Computed values

anatase TiO$_{2}$, +3% biaxial strain in (100), no Poisson relaxation | PBEsol (remark: doubtful) | hole effective mass m$_{h}$* harmonically averaged over directions: 1.470 m0; vs experiment: unstrained TiO2 (anatase, I41/amd): hole mass = 0.8 m_e
NbZrSrBaO$_{6}$ [#216] | LDA | density of states N(E) averaged over approximately E$_{F}$ ± 0.2 eV: 0.203 states/eV per atom
PbRbI$_{3}$ [#221], P = 2 GPa | MACE-MPA-0 (machine-learned potential) | cell volume per atom: 47.3 Å3/atom
NiCu$_{2}$Te$_{3}$ [#187] | SevenNet-0 (machine-learned potential) (remark: without LO-TO splitting) | highest optical phonon frequency at Γ: 223 cm-1
CuCoRu$_{2}$ [#47], +3% isotropic strain within the (001) plane | PBE (remark: doubtful) | theoretical E$_{g}$: 0.00 eV
AlFe$_{2}$V [#225] | PBEsol | cell volume per atom: 11.2 Å3/atom
GeSiN2O [Cc] | MACE-MPA-0+D3(BJ) (machine-learned potential) | ΔH$_{f}$: -1.25 eV atom⁻¹
Ti$_{2}$SrGeO$_{6}$ [#123], P = 4 GPa | PBEsol (remark: doubtful) | m$_{e}$*: 0.56 m0
CdHgSbCl [P3m1] | HSE06 | theoretical E$_{g}$: 0.00 eV
Li2TaNbO6 [R-3], +2% biaxial strain in the (10-10) plane, other dimensions held | HSE06@PBE | theoretical minimum direct energy gap: 4.734 eV
TaBiCs$_{4}$Cl$_{12}$ [#166] | PET-MAD-S 1.6+D3(BJ) (machine-learned potential) | cell volume per atom: 31.4 Å3/atom
inverse spinel SnCo$_{2}$O$_{4}$ [#74] | PBE (remark: not the ground state) | ρ$_{calc}$: 6.007 g/cm³ | average nearest-neighbor distance ⟨d$_{NN}$⟩: 2.033 Å | unit-cell parameter a: 6.016 Å | b-axis lattice constant: 6.282 Å | c-axis lattice parameter: 8.793 Å | mean bond length between the Sn site and its 6 nearest neighbours: 2.104 Å; vs experiment: SnCo2O4 (cubic, Fd-3m): density = 6.3 g/cm³ (291 K)
NiCoGe$_{2}$ [#26] | RPBE (remark: doubtful: it includes the strain energy of another functional's geometry) | ΔH$_{f}$: -0.06 eV atom⁻¹
TaCr [#65] | PBE | ρ$_{calc}$: 12.83 g/cm³ | average nearest-neighbor distance ⟨d$_{NN}$⟩: 2.616 Å | unit-cell parameter a: 3.152 Å | b-axis lattice constant: 4.581 Å | c-axis lattice parameter: 4.177 Å | mean bond length between the Cr site and its 12 nearest neighbours: 2.832 Å
hexagonal La2O3 [P-3m1], -0.75% uniaxial strain along [1-100] | MACE-MPA-0 (machine-learned potential) (remark: without LO-TO splitting) | highest optical phonon frequency at Γ: 408 cm-1; vs experiment: unstrained La2O3 (P-3m1): highest zone-centre phonon = 408 cm⁻¹ (single crystal, Raman spectroscopy)
NbTiHfN$_{3}$ [#44], +4.5% [010]/[100] shear strain | PBE | density of states N(E) averaged over approximately E$_{F}$ ± 0.2 eV: 0.362 states/eV per atom
Zr$_{2}$PbCaO$_{6}$ [#123] | PBEsol (remark: doubtful) | hole effective mass m$_{h}$* harmonically averaged over directions: 1.547 m0
SnSrO$_{3}$ [#148], -1% uniaxial strain parallel to [0001] | HSE06@PBE | theoretical E$_{g}$: 4.47 eV; vs experiment: unstrained SnSrO3 (Pnma): band gap = 3.9 eV (powder, 295 K, UV-Vis-NIR reflectance)
NiCuAl2 [P4/mmm] | PBEsol | lowest zone-centre optic mode frequency (negative when imaginary): 151.9 cm-1
cuprite (Cu$_{2}$O), +2.4% isotropic strain within the (110) plane | MACE-MPA-0 (machine-learned potential) | E(ε) − E(0): 1.956 meV atom⁻¹ | avg. in-plane stress (+ = tension): 0.942 GPa
Fe4Co3Ni [Cmmm], -0.5% biaxial strain in the (001) plane | WC | theoretical E$_{g}$: 0.00 eV
Sn$_{2}$In$_{2}$Au [#139] | PET-OMAD-S (machine-learned potential) | lowest zone-centre optic mode frequency (negative when imaginary): 31.77 cm-1
AgSn [P3m1] | r²SCAN | ρ$_{calc}$: 8.449 g/cm³ | average nearest-neighbor distance ⟨d$_{NN}$⟩: 2.966 Å | unit-cell parameter a: 3.149 Å | c-axis lattice parameter: 10.37 Å | mean bond length between the Ag site and its 12 nearest neighbours: 3.058 Å
Ni$_{2}$Pt$_{7}$Co$_{3}$Fe$_{2}$ [#99] | PBEsol | net magnetization: 1.06 μB/atom